First-principles data

formula, symmetry, system, experiment, theory, remark, result
ZrSe₅, Cmcm, -, -, DFT-LDA, doubtful: it includes the strain energy of another functional's geometry, E_form -0.7 eV/atom
MgIn₂Se₄, I-42m, biaxially strained by +0.8% in the (110) plane, -, HSE, -, "theoretical minimum direct band gap 1.946 eV; strain energy 0.778 meV/atom; average in-plane normal stress (+ tensile, − compressive) 0.534 GPa"
ordered LiIn₀.₅Al₀.₅Se₁.₅S₀.₅, Cm, -, -, PET-MAD-S 1.6 (machine-learned potential), -, Hill-averaged shear modulus GH 19.66 GPa; VRH Young's modulus 50.73 GPa; maximum phonon frequency at Γ (simulation cell) 421.2 cm⁻¹; excess enthalpy over a mechanical mixture of I-42m Li₂InAlSe₄ and I-42m Li₂InAlS₄ 1.899 meV/atom; isotropic Poisson ratio (VRH) 0.290; longitudinal acoustic velocity (polycrystalline average) 4.218 km/s
Gd₃CoSn, Pm-3m, -, -, r²SCAN, -, average DOS within approximately ±0.2 eV of the Fermi level 0.652 states/eV per atom; spin polarization near EF 56.76 %; Hill-averaged shear modulus GH 29.52 GPa; VRH Young's modulus 75.44 GPa; elastic stiffness c11 92.42 GPa; elastic stiffness c12 38.69 GPa
L12 Pt3Sn, Pm-3m, +2% biaxial strain in the (001) plane, unstrained Pt3Sn (Pm-3m): volume 16.00 Å³/atom (diffraction), r2SCAN+SOC, -, atomic volume 17 Å3/atom
Ge2TeSe4S2, C2, -, -, DFT-LDA, doubtful: it includes the strain energy of another functional's geometry, E_form -0.1 eV/atom
HfZrCN, P4/mmm, -, -, GGA-PBEsol, -, average DOS within approximately ±0.2 eV of the Fermi level 0.234 states/eV per atom; average Fermi velocity 8.574 10⁵ m/s; Hill-averaged shear modulus GH 194.9 GPa; VRH Young's modulus 469.1 GPa; elastic stiffness c11 512.8 GPa; elastic stiffness c12 167.7 GPa
ScAs₃S₆, R3m, -, -, PET-OMAD-S+D3(BJ) (machine-learned potential), -, softest optical mode frequency at q = 0 (negative if unstable) 30.01 cm⁻¹